Simulation summary

cesium indium bromide (CsIn3Br4) (space group #65) / DFT (PBEsol) (remark: without LO-TO splitting) / maximum zone-center phonon frequency (no LO-TO splitting) 101 cm^-1
chalcopyrite silver gallium selenide (space group #122), P = 1.5 GPa / DFT (PBEsol) (remark: without LO-TO splitting) / maximum zone-center phonon frequency (no LO-TO splitting) 246 cm^-1 [experiment: AgGaSe2 (I-42d) at ambient pressure: highest zone-centre phonon = 252 cm⁻¹ (by infrared spectroscopy)]
SnGe3Se4 (space group P3m1) / rVV10 (remark: without LO-TO splitting) / maximum zone-center phonon frequency (no LO-TO splitting) 216 cm^-1
B8 aluminum arsenide, biaxially strained by +2.4% in the (0001) plane / PET-MAD-S 1.6 (machine-learned potential) (remark: without LO-TO splitting) / maximum zone-center phonon frequency (no LO-TO splitting) 393 cm^-1 [experiment: unstrained AlAs (zinc blende, F-43m): highest zone-centre phonon = 363 cm⁻¹ (Raman)]